Computed values

compound  symmetry  system  measured  method  calculated band gap [eV]
SrGeF6  R-3  -  -  HSE06  8.73
MgCu2SiS4  Pmn21  -  optical gap 3.2 eV (at an unstated temperature, by diffuse reflectance)  HSE06  3.10
SbNS2Cl6  Immm  under an applied pressure of 1.5 GPa  -  HISS  3.14
KLiO  Cmce  -  -  MS2  2.89
InGa3P3As  R3m  -0.5% isotropic strain within the (0001) plane  -  HSE06  1.17
PNO2F6  Cmmm  under an applied pressure of 1 GPa  -  TASK  3.90
Ca3Ag  P-6m2  -  -  PBEsol  0.00
InGaAlBAs4  I-4  -  -  HSE06  1.62